Computed values

PBEsol run on CdPO₃ [R3] finished: cell volume per atom = 16.6 Å³/atom
PBE run on Ca₂ZnN₂ [I4/mmm] finished: cell volume per atom = 16.3 Å³/atom [experiment: volume 16.26 Å³/atom (diffraction)]
SevenNet-0 (machine-learned potential) run on InHF [F4̄3m] finished: minimum optical phonon frequency ω_min at the Γ point (imaginary modes negative) = 172.8 cm^-1
PBEsol run on MnFeCo₂ [P2/m] finished: minimum optical phonon frequency ω_min at the Γ point (imaginary modes negative) = 162.2 cm^-1
PBEsol run on ordered In₀.₇₅Ga₀.₂₅P [R3m], biaxially strained by -2.4% in the (0001) plane, cell otherwise fixed finished: electron band mass = 0.08 m_e
r2SCAN run on HfW₂MoO₈ [P2/m] finished: DOS near E_F (about ±0.4 eV) = 0.365 states/eV per atom
PBEsol run on GeSi4 [R3m], -0.75% uniaxial strain along [11-20] finished: cell volume per atom = 20.4 Å³/atom
PBEsol run on KSrCO₃F [P6̄m2], (0001) in-plane biaxial strain of -1% (remark: doubtful) finished: hole conductivity effective mass (directional harmonic mean) = 1.624 m_e
rev-vdW-DF2 run on PbSb₂Te₄ [R3̄m] finished: formation enthalpy = -0.20 eV per atom
r2SCAN run on tetragonal perovskite SrSnO₃ finished: electron band mass = 0.29 m_e
PBEsol run on ordered Ge₀.₅Si₀.₅O₂ [I4̄], (001) in-plane biaxial strain of -2% finished: cell volume per atom = 15.0 Å³/atom
PBEsol run on PtAgCu4 [Pm] finished: lattice parameter a = 4.424 Å, lattice parameter b = 2.738 Å, c = 6.415 Å, calculated density = 11.96 g cm⁻³, mean distance to the closest neighbouring atom = 2.544 Å, β angle of the conventional unit cell = 95.38 degrees
r2SCAN+D3(BJ) run on ordered InTe₀.₁₂₅S₀.₃₇₅Se₀.₅ [P3m1], ε_[11̄00] = +1%, uniaxial finished: E_strained − E_unstrained = 0.537 meV/atom, applied uniaxial stress (σ > 0 for tension) = 0.612 GPa
LDA run on Co₂FeIn [Fm3̄m], constrained to the Co₂FeAl lattice (remark: doubtful) finished: DOS near E_F (about ±0.2 eV) = 0.317 states/eV per atom, spin polarisation near the Fermi level = 20.85 %
HSE06+D3(BJ) run on SnSi₂C₃ [P3m1] finished: calculated E_g^dir = 3.380 eV
r2SCAN run on HgTe [P3221], +1% biaxial strain in the (0001) plane finished: cell volume per atom = 33.3 Å³/atom [experiment: unstrained HgTe (F-43m): volume 33.70 Å³/atom (diffraction)]
PBE run on MgRhP₂ [R3m] finished: formation enthalpy = -0.21 eV per atom
TPSS run on CsBaSb₄ [Pm] finished: DOS near E_F (about ±0.2 eV) = 0.294 states/eV per atom
PBE run on Bi₂ZrWO₈ [C2], (010) in-plane biaxial strain of -2.4% finished: calculated E_gap = 1.94 eV
PBE run on cubic pyrochlore Pb₂Ta₂O₇, at a pressure of 6 GPa finished: cell volume per atom = 13.9 Å³/atom
PET-OMat-S (machine-learned potential) run on Fe₄PtNi₃ [P4/mmm] finished: isotropic shear modulus μ (Hill approximation) = 87.27 GPa, aggregate Young's modulus Y (VRH) = 223.3 GPa, elastic stiffness c11 = 214.3 GPa, elastic stiffness c12 = 131.7 GPa, elastic stiffness c13 = 139.0 GPa, elastic stiffness c33 = 288.4 GPa
LDA run on cubic SrZrO3 [Pm-3m] (remark: doubtful: it includes the strain energy of another functional's geometry) finished: formation enthalpy = -3.59 eV per atom [experiment: SrZrO3 (Pnma): formation enthalpy -1767.3 kJ/mol (298 K)]
TPSS run on Li2MnF5 [C2/c], +2% uniaxial strain along [010], other dimensions held (remark: not the ground state) finished: calculated E_gap = 1.14 eV
revTPSS run on LuScB₂S₆ [R3̄] (remark: doubtful: the result may have an error that comes from the set-up or the analysis) finished: formation enthalpy = -1.16 eV per atom
PBE+U run on TbGdPd2Cd8 [Cmmm] finished: lattice parameter a = 13.02 Å, lattice parameter b = 19.86 Å, c = 4.188 Å
PBE0@PBE run on ordered Ge₀.₅Si₀.₅C [P6̄m2], (0001) in-plane biaxial strain of +1.5% finished: calculated E_g^dir = 2.837 eV
r2SCAN run on TaS₂, 2D slab, biaxial in-plane strain ε = +4% (remark: doubtful) finished: E_strained − E_unstrained = 36.32 meV/atom
PBEsol run on ordered In₀.₅Ga₀.₅N [P4/mmm], constrained to the InScN₂ lattice finished: isotropic shear modulus μ (Hill approximation) = 88.26 GPa, aggregate Young's modulus Y (VRH) = 218.6 GPa, elastic stiffness c11 = 297.0 GPa, elastic stiffness c12 = 25.32 GPa, elastic stiffness c13 = 105.9 GPa, elastic stiffness c33 = 188.8 GPa
LDA run on Zn₃S₂Se [Cc], ε_[100] = -2.4%, uniaxial finished: lattice parameter a = 6.422 Å, lattice parameter b = 11.52 Å, c = 6.555 Å, calculated density = 4.888 g cm⁻³, mean distance to the closest neighbouring atom = 2.297 Å, minimum first-shell distance around Zn = 2.272 Å
WC run on ordered PtGe₀.₅Si₀.₅ [P2₁/c] finished: cell volume per atom = 15.8 Å³/atom
LDA run on chalcopyrite ZnSiAs₂ finished: electron band mass = 0.34 m_e
LDA (VWN) run on trigonal Se [P3221] finished: calculated E_g^dir = 0.426 eV [experiment: smallest direct gap 1.95 eV (at an unstated temperature)]